Computed values

1. alpha-germanium selenide, uniaxial strain ∥ [001]: -1.5%: DFT-HSE06 calculated Eg (direct) 1.420 eV; vs experiment: unstrained GeSe (Pnma): smallest direct gap 1.15 eV (single crystal, room-temperature absorption)
2. K₂TaNbO₆ [P4mm], +1.6% equibiaxial strain in (001): HSE06@PBE calculated Eg (direct) 4.021 eV
3. α-gallium nitride: GW (G0W0 from PBE) calculated Eg (direct) 2.542 eV; vs experiment: band gap 3.45 eV (298 K, direct)
4. Ge₂As₂Te₅ [P-3m1], +1.2% equibiaxial strain in (0001): rVV10 calculated Eg (direct) 0.378 eV